| Compound | Symmetry | System | Functional | Remark | Result | measured |
|---|---|---|---|---|---|---|
| LiBeAl3Si33C36 | Cm | - | DD-r²SCANH | - | computed E_gap 3.3 eV | - |
| monoclinic LiPa2TaO8 | No. 3 | - | r2SCAN meta-GGA | - | crystallographic density D_x 8.91 g/cm3; cohesive energy E_c 7.20 eV per atom | - |
| orthorhombic Tl2ZrO5 | No. 62 | - | DD-r²SCANH with spin-orbit coupling | - | computed E_gap 1.9 eV | - |
| orthorhombic Ti4PdZnGa10 | No. 47 | - | r2SCAN meta-GGA | - | average volume per atom 15 Å³/atom | - |
| rhombohedral Dy2Mg2NiCuBi4(01-18) surface | No. 160 | - | r2SCAN meta-GGA | on the second side of (01−18), with the saddle 0.58 eV below the gas | energy barrier for dissociating gaseous H2 on the surface (r²SCAN) 0 eV | - |
| tetragonal K2Ca3Co8Ge8(001) surface | No. 139 | - | r²SCAN+rVV10 | - | work function Φ 2.4 eV | - |
| Hf3PdSb7 | P21/m | - | r2SCAN meta-GGA | - | modulus of rigidity 51 GPa; tensile modulus 130 GPa | - |
| LiGdGe30Te24Se8 | Cm | - | r²SCAN+rVV10 | - | ΔE_f -0.1 eV per atom | - |
| rhombohedral La2Ir5Ga2(01-15) surface | No. 166 | - | r2SCAN meta-GGA | - | γ_surf 1.7 J/m^2 | - |
| monoclinic Hg2ZnTe3 | No. 9 | - | r²SCAN+rVV10 | - | computed E_gap 0.2 eV | - |
| cubic Cu16O7N | No. 217 | - | r2SCAN meta-GGA | - | crystallographic density D_x 6.23 g/cm3; decomposition energy ΔE_d (compound minus competing phases) 73 meV atom⁻¹; cohesive energy E_c 4.00 eV per atom; total DOS at the Fermi energy 0.39 per eV per atom | - |
| triclinic GaSe2(010) surface | No. 2 | - | r²SCAN+rVV10 | - | γ_surf 0.1 J/m^2 | - |
| Ac3Cu4Si4 | I4/mmm | - | r2SCAN meta-GGA | - | total magnetic moment per atom 0.0 Bohr magnetons per atom | - |
| 2H-vanadium disulfide | - | - | r²SCAN+rVV10 | - | modulus of rigidity 30 GPa; tensile modulus 75 GPa | - |
| spinel zinc aluminum selenide | - | - | HSE06 hybrid DFT | - | computed E_gap 2.5 eV | ZnAl2Se4 (I-4): band gap 3.52 eV (13 K, optical energy gap) |
| trigonal Ti7V2Sn2C8 | No. 156 | - | r2SCAN meta-GGA | the magnetic order is undecided | site magnetic moment (max.) 0.43 μB; μ_0M_s 0.03 T; absolute value of the spin polarization at E_F 43 %; FM stabilisation energy against the most favourable competing order 0.0 meV per magnetic atom | - |
| rhombohedral ordered Ba0.5Ca0.5Te | No. 166 | neutral tellurium-site vacancy (V_{Te}) | r²SCAN+rVV10 | - | vacancy-induced change in total magnetic moment 1.02 μB | - |
| rhombohedral Pd6Au3In(10-11) surface | No. 166 | - | r2SCAN meta-GGA | - | γ_surf 1.4 J/m^2 | - |
| orthorhombic CaAlRhO4 | No. 62 | - | HSE06 hybrid DFT | - | computed smallest direct gap 3.37 eV; computed E_g^SOC 3.38 eV | - |
| BaCuTeF | P4/nmm | - | QSGW | - | lowest direct quasiparticle bandgap at the QSGW level 2.58 eV | band gap 2.3 eV (298 K, bulk sample) |
| Sb2SiO5 | C2/c | - | HSE06 hybrid DFT | - | computed smallest direct gap 4.61 eV; computed E_g^SOC 4.59 eV; crystallographic density D_x 5.15 g/cm3; decomposition energy ΔE_d (compound minus competing phases) 54 meV atom⁻¹ | - |
| rhombohedral Ti3Sn2O8 | No. 166 | - | r2SCAN meta-GGA | - | crystallographic density D_x 4.06 g/cm3; decomposition energy ΔE_d (compound minus competing phases) 66 meV atom⁻¹; cohesive energy E_c 6.00 eV per atom | - |
| cubic Ti4Co7Si4 | No. 227 | - | r2SCAN meta-GGA | - | computed E_gap 0.0 eV | - |
| tetragonal Y3Si6N11 | No. 100 | neutral nitrogen-site vacancy (V_{N}), N-rich | r2SCAN meta-GGA | - | E_form 4.9 eV | - |
| orthorhombic Mg4InAsTe4 | No. 36 | - | HSE06 hybrid DFT | - | computed smallest direct gap 2.56 eV; crystallographic density D_x 4.05 g/cm3; decomposition energy ΔE_d (compound minus competing phases) 32 meV atom⁻¹ | - |
| orthorhombic ZnIn2SnN4 | No. 31 | - | the study of doping limits (r²SCAN, against HSE06's band edges) | - | p-type Fermi level limit above E_v 1.35 eV; n-type Fermi-level pinning position below the conduction band edge -1.04 eV | - |
| rhombohedral hafnium disulphide (HfS2) | No. 166 | - | HSE06+D3 | - | average volume per atom 22 Å³/atom | - |
| Cs2La2Ti3O10 | I4/mmm | - | r2SCAN meta-GGA | - | computed E_gap 2.4 eV | - |
| Ag3VS4 | Pmn21 | - | r²SCAN+rVV10 | - | B_0 49 GPa | - |
| tetragonal TaMo7Ge16 | No. 139 | - | r2SCAN meta-GGA | - | computed E_gap 0.0 eV | - |
| tetragonal La2WO6 | No. 142 | - | HSE06 hybrid DFT | - | computed smallest direct gap 4.73 eV; computed E_g^SOC 4.57 eV | - |
| NiAu2Pb3Bi3 | P-62m | - | r2SCAN meta-GGA | - | total magnetic moment per atom 0.0 Bohr magnetons per atom | - |